BaSr2Nb3O9 (space group P4/mmm), -2.25% biaxial strain in the (001) plane, other dimensions held / PBEsol / mean nearest-neighbour distance: 2.146 Å / minimum distance from Sr to its nearest neighbors: 2.783 Å / largest Sr–ligand distance in the first coordination shell: 2.816 Å
K2Sn2Se5 (space group C2/c), at 4.5 GPa / HSE06@PBE / calculated direct band gap: 1.593 eV
Pd2Si (space group P63/mmc), at 16 GPa / PET-OMAD-S (machine-learned potential) / average volume per atom: 12.9 Å^3/atom; vs experiment: Pd2Si (P-62m) at ambient pressure: volume = 13.94 Å³/atom (diffraction)
W4CrN5 (space group I4/m), at 3 GPa / PBE / magnetization M: 0.33 μB/atom
IrCo2 (space group P-3m1, No. 164), (0001) biaxial strain, ε = -0.8% / PBEsol / electronic density of states near the Fermi level (within about 0.2 eV): 0.940 states/eV per atom / spin polarization near EF: -19.08 % / max. atomic spin moment ms: 1.641 μB / E_strain: 2.992 meV per atom / mean in-plane normal stress in the tension-positive convention: -4.979 GPa
PbGe2C (space group P3m1, No. 156) / r2SCAN+rVV10 / average volume per atom: 20.0 Å^3/atom
La3TiAl2O9 (space group P4/mmm, No. 123) / LAK / electronic density of states near the Fermi level (within about 0.4 eV): 0.148 states/eV per atom / spin polarization near EF: 57.09 %
AgLiCuS2 (space group I-4m2), at 8 GPa / r2SCAN / electronic density of states near the Fermi level (within about 0.2 eV): 0.515 states/eV per atom